| Formula | Symmetry | System | Theory | Remark | Result | lab value |
|---|---|---|---|---|---|---|
| Mn2PtPdNi4 | Pmmm | - | DFT (PBEsol) | - | magnetization M 1.2 μB per atom | - |
| dicopper selenide | Pn-3m | - | hybrid DFT (HSE06) | - | theoretical E_g (direct) 2.893 eV | Cu2Se (fluorite, Fm-3m): band gap 1.2 eV (300 K, direct, uncertain) |
| TeSe | P3221 | -1.6% (0001) biaxial strain | DFT (LDA) | - | energy difference ΔE with respect to the unstrained lattice 2.325 meV per atom; average in-plane stress (tensile positive) -0.880 GPa | - |
| Pb2HfZrO6 | I4mm | -1% biaxial strain in the (110) plane | DFT (PBEsol) | - | conduction-band effective mass 0.31 m_e | - |
| SnSSe | P-3m1 | - | PET-OMat-S+D3(BJ) (machine-learned potential) | - | arithmetic mean of the Voigt and Reuss shear moduli 16.72 GPa; E_Hill 41.83 GPa; C11 103.8 GPa; C12 33.78 GPa; C13 12.67 GPa; C33 18.32 GPa | - |
| InTe | Fm-3m | - | r2SCAN+D3(BJ) | - | electronic density of states near the Fermi level (within about 0.2 eV) 0.455 states/eV per atom; average Fermi velocity 9.927 10⁵ m/s | - |
| HfTi3O8 | Cm | (100)-plane biaxial strain: -1.5%, cell clamped out of plane | PW91 | doubtful | conduction-band effective mass 2.15 m_e | - |
| Ta2NbWO8 | P2/m | - | DFT (PBE) | - | electronic density of states near the Fermi level (within about 0.4 eV) 0.449 states/eV per atom | - |
| Ga2SeS | P-6m2 | +2% uniaxial strain along [1-100], other dimensions held | optB88-vdW | - | hole conductivity effective mass (directional harmonic mean) 0.255 m_e | - |
| WMo2ReSe8 | Pmm2 | +1% (010) biaxial strain | optB88-vdW | - | theoretical band gap 0.0 eV | - |
| Ta3ReS8 | P-6m2 | at a pressure of 1.5 GPa | PBE+D3(BJ) | - | cell volume per atom 18 Å^3/atom | - |
| BST 50/50 | I4mm | +2.4% (001) biaxial strain | DFT (PBEsol) | - | theoretical E_g (direct) 1.687 eV | BaSrTi2O6 (alloy, Pm-3m): smallest direct gap 3.96 eV (film, optical transmittance) |